Calculated properties

Formula & Space group & Case & measured & Method & Remark & Result \\
\hline
Y$_{4}$CuAuZn$_{2}$ & Pmm2 & - & - & MACE-MPA-0 (machine-learned potential) & - & formation energy -0.46 eV/atom \\
Ni2S & Cmcm & - & - & PBEsol+DMFT & - & largest lasting moment of a d shell in the paramagnet 0.143 μB; largest instantaneous moment of a d shell 1.045 μB; mass enhancement of the quasiparticles 1.533 \\
NiPt2PdSi4 & Pm & - & - & DFT-r2SCAN & doubtful: the average over energy may be far from the value at the Fermi level itself, and can even change the other way & density of states within about 0.2 eV of the Fermi level 0.253 states/eV per atom \\
KSbN$_{2}$ & Fd-3m & - & - & DFT-PBEsol & - & mean electron effective mass 0.14 m_e \\
Cu$_{3}$SbS$_{4}$ & Amm2 & Ima2 order & - & SevenNet-l3i5 (machine-learned potential) & doubtful: a label or description may not fit the structure that was computed & energy relative to the P-43m order 55.26 meV/atom \\
IrCo$_{6}$Ti$_{5}$ & Cmmm & on the lattice of IrCo6Ni5 & - & DFT-r2SCAN & - & mean distance to the nearest neighbour 2.456 Å; mean distance from the Ti site to its 12 nearest neighbours 2.503 Å \\
CaIn2Sb & P4/mmm & - & - & AM05 & - & calculated band gap 0.00 eV \\
Ag$_{3}$P$_{11}$ & Cm & +1% biaxial strain in the (100) plane & - & PBEsol+D3 & - & calculated band gap 0.81 eV \\
C49 zirconium disilicide & - & +2.25% uniaxial strain along [100] & - & DFT (LDA) & doubtful: the k-mesh, or the interpolation on it, may be too coarse & density of states within about 0.2 eV of the Fermi level 0.280 states/eV per atom \\
TiTaO$_{4}$ & P2/c & - & - & N12 & - & density of states within about 0.4 eV of the Fermi level 0.441 states/eV per atom; spin polarisation near the Fermi level 62.73 %; largest spin moment on one atom 0.778 μB \\
Co$_{2}$Pd$_{2}$Cu$_{3}$ & Imm2 & - & - & DFT-r2SCAN & - & density of states within about 0.2 eV of the Fermi level 0.649 states/eV per atom; spin polarisation near the Fermi level -54.53 %; largest spin moment on one atom 2.161 μB \\
NiNb & Pm-3m & - & - & PET-OMat-S (machine-learned potential) & - & volume 14.6 Å³/atom \\
PbSnSeTe & Pmm2 & +2.4% biaxial strain in the (001) plane & - & PET-MAD-S 1.6 (machine-learned potential) & - & energy relative to the unstrained cell 8.051 meV/atom; mean in-plane stress, positive in tension 1.667 GPa \\
LuLa$_{3}$O & Pm-3m & - & - & DFT-HSE06 & - & elastic constant C33 80.80 GPa; elastic constant C44 39.09 GPa; Poisson's ratio (Hill average) 0.265; longitudinal speed of sound in a polycrystal 3.610 km/s; transverse speed of sound in a polycrystal 2.042 km/s; elastic Debye temperature 223.3 K \\
CaC4O4 & I41/amd & -1.6% uniaxial strain along [100] & - & DFT-r2SCAN & doubtful & hole mass (harmonic mean over directions) 3.044 m_e \\
Ca$_{3}$Co$_{2}$O$_{6}$ & R-3c & - & Ca3Co2O6 (R-3c): band gap 1.35 eV (film, UV-visible absorption) & DFT-HSE06 & - & calculated band gap 2.16 eV \\
Fe3Co2Ni7 & C2 & +2% biaxial strain in the (001) plane, other dimensions held & - & DFT-HSE06 & - & net magnetic moment 1.56 μB/atom \\
Sr$_{2}$CaBi$_{2}$ & Cmc2$_{1}$ & +2% biaxial strain in the (001) plane & - & DFT-PBEsol & - & volume 36.8 Å³/atom \\
MgPd3 & P63/mmc & - & - & DFT (LDA) & - & calculated band gap 0.00 eV \\
Sr$_{3}$MoO$_{6}$ & C2/m & - & - & HSEsol & - & calculated smallest direct gap 3.718 eV \\
ScHfIn$_{4}$ & F-43m & - & - & DFT-PBEsol & - & formation energy -0.06 eV/atom \\
Hf3ZrSe3Te5 & P3m1 & - & - & DFT (LDA) & - & density of states within about 0.4 eV of the Fermi level 0.265 states/eV per atom \\
Au3Ga & Immm & - & - & WC & - & density of states within about 0.2 eV of the Fermi level 0.222 states/eV per atom; mean Fermi velocity 8.725 10⁵ m/s \\
NaCl-type gallium arsenide & - & - & GaAs (F-43m): volume 22.59 Å³/atom (diffraction) & DFT-r2SCAN & - & volume 18.9 Å³/atom \\